compound & symmetry & case & method & remark & result & observed \\
\hline
cubic MgTl$_{2}$CoF$_{6}$ & Fm$\bar{3}$m & Cu incorporated on the Co sublattice ($\mathrm{Cu_{Co}}$), on 1 of 4 sublattice sites & DFT (PBEsol) & - & density of states within about 0.4 eV of the Fermi level 0.389 states/eV per atom; largest spin moment on one atom 2.712 μB & - \\
Ni3Sb & I4/mmm & - & r²SCAN+SOC & - & density of states within about 0.4 eV of the Fermi level 0.753 states/eV per atom & - \\
monoclinic V$_{2}$Sn$_{2}$S$_{5}$Se$_{3}$ & Pm & Pb incorporated on the Sn sublattice ($\mathrm{Pb_{Sn}}$) (next to 3 S and 3 Se), on 1 of 4 sublattice sites & rVV10 & doubtful: the cells may differ in a second way, such as a distortion that only some of them made, so their differences needn't come from the stated change & density of states within about 0.4 eV of the Fermi level 0.547 states/eV per atom; spin polarisation near the Fermi level 24.61 %; net spin moment of the cell 1.81 μB; largest spin moment on one atom 0.919 μB & - \\
tetragonal TiAu$_{4}$ & I4/m & Hf incorporated on the Au sublattice ($\mathrm{Hf_{Au}}$), with 25% hafnium & WC & - & density of states within about 0.4 eV of the Fermi level 0.771 states/eV per atom & - \\
tetragonal YRhNiB$_{2}$C & I$\bar{4}$m2 & neutral C interstitial ($\mathrm{C_{i}}$), cell size N$_{atoms}$ = 30 & r2SCAN meta-GGA & - & density of states within about 0.4 eV of the Fermi level 0.271 states/eV per atom & - \\
hexagonal WRh$_{3}$ & P6$_{3}$/mmc & Nb incorporated on the Rh sublattice ($\mathrm{Nb_{Rh}}$), on 1 of 18 sublattice sites & MS-B86bl & - & density of states within about 0.4 eV of the Fermi level 0.724 states/eV per atom & - \\
rock-salt ZrN & Fm-3m & Pd substituting for Zr, 1 in 16 & r2SCAN meta-GGA & - & density of states within about 0.4 eV of the Fermi level 0.312 states/eV per atom & - \\
rhombohedral ZrTi$_{3}$C$_{3}$N & R3m & - & HSE06 hybrid DFT & - & density of states within about 0.4 eV of the Fermi level 0.143 states/eV per atom & - \\
tetragonal Pt$_{3}$Ag$_{5}$ & P4/mmm & Mg incorporated on the Ag sublattice ($\mathrm{Mg_{Ag}}$) (site 2 of 3), on 1 of 20 sublattice sites & mBEEF & - & density of states within about 0.4 eV of the Fermi level 0.697 states/eV per atom & - \\
D019 Fe$_{3}$Ga & - & - & r2SCAN meta-GGA & - & density of states within about 0.4 eV of the Fermi level 0.618 states/eV per atom; spin polarisation near the Fermi level -44.59 %; largest spin moment on one atom 2.634 μB & Fe3Ga (Fm-3m): ordered moment 1.7 μB (for Fe) \\
tetragonal La$_{2}$Rh$_{4}$ZnGa$_{3}$ & P$\bar{4}$m2 & neutral Ga monovacancy ($\mathrm{V_{Ga}}$) (5-fold site), cell size N$_{atoms}$ = 30 & DFT (PBEsol) & - & density of states within about 0.4 eV of the Fermi level 0.493 states/eV per atom & - \\
tetragonal BaCa$_{6}$Mg$_{2}$ & P4/mmm & neutral Ca monovacancy ($\mathrm{V_{Ca}}$) (site 3 of 3), cell size N$_{atoms}$ = 36 & HSEsol & - & density of states within about 0.4 eV of the Fermi level 0.944 states/eV per atom & - \\